We ran mBJ on InGaO3 (space group R3c, rhombohedral) and found that its calculated widest gap near the Fermi level is 3.777 eV and its calculated gap between filled and empty levels is 3.777 eV. Experimentally, InGaO3 (β-Ga2O3 type, C2/m) has a band gap of 3.3 eV (approximate). We ran r2SCAN on a substitutional P impurity at the S site (site 1 of 2) in Ge6S2SeTe3 (space group P1, triclinic) (1 in 4) and found that its calculated widest gap near the Fermi level is 0.389 eV and its calculated gap between filled and empty levels is 0.000 eV. When neutral Al on the Ag site in 2H-AgAlO2 (32-atom cell) is calculated with TPSS, the calculated widest gap near the Fermi level is 0.908 eV and the calculated gap between filled and empty levels is 0.000 eV. Experimentally, undoped AgAlO2 (Pna21) has a band gap of 2.83 eV. We ran r2SCAN+D3(BJ)-ATM on a substitutional F impurity at the O site (site 1 of 4) in MgZn3O4 (space group Cm, monoclinic) (under -2.4% of biaxial strain in the (11-20) plane, 1 in 16) and found that its calculated widest gap near the Fermi level is 1.425 eV and its calculated gap between filled and empty levels is 0.000 eV. In the lab, Mg0.25Zn0.75O (alloy, wurtzite, P63mc) shows a band gap of 3.8 eV (film, 300 K, optical absorption). We ran HSE06@PBE on a neutral vacancy on the F sublattice (1-fold site) in BiF5 (space group I4/m, tetragonal) (24-atom cell) and found that its calculated widest gap near the Fermi level is 3.443 eV, its calculated gap between filled and empty levels is 1.473 eV, its net spin moment of the cell is 1 μB and its largest spin moment on one atom is 0.209 μB. When WO3 (space group Cmcm, orthorhombic) is calculated with AM05, the calculated widest gap near the Fermi level is 1.515 eV and the calculated gap between filled and empty levels is 1.515 eV. As measured, WO3 (P21/c) has a band gap of 2.76 eV. We ran PW91 on Sb substituting for Ni in NiO (space group R-3m) (1 in 14) (remark: doubtful: the moment doesn't fit the electron count, so bands are partly filled on this k-mesh) and found that its calculated widest gap near the Fermi level is 0.352 eV and its calculated gap between filled and empty levels is 0.000 eV. As measured, undoped NiO (R-3m) has a band gap of 4.0 eV (powder, O K-edge x-ray emission and absorption). We ran LAK on Al2NP (space group R3m, rhombohedral) and found that its calculated widest gap near the Fermi level is 0.401 eV and its calculated gap between filled and empty levels is 0.401 eV. We ran PBE on a substitutional Ni impurity at the Cu site in chalcopyrite CuAlS2 (space group I-42d, tetragonal) (1 in 8) and found that its calculated widest gap near the Fermi level is 1.086 eV and its calculated gap between filled and empty levels is 0.000 eV. As measured, undoped CuAlS2 (chalcopyrite, I-42d) has a band gap of 3.49 eV (direct). We ran PBE0@PBE on Hf3ZrO8 (space group P-42m) and found that its calculated widest gap near the Fermi level is 7.132 eV and its calculated gap between filled and empty levels is 7.132 eV. We ran r2SCAN on a neutral interstitial Li atom in Na2CrO4 (space group Cmcm, orthorhombic) (28-atom cell) and found that its calculated widest gap near the Fermi level is 2.678 eV and its calculated gap between filled and empty levels is 0.110 eV. When TiSiC2 (space group P3m1, trigonal) is calculated with PBE, the calculated widest gap near the Fermi level is 1.110 eV and the calculated gap between filled and empty levels is 1.110 eV.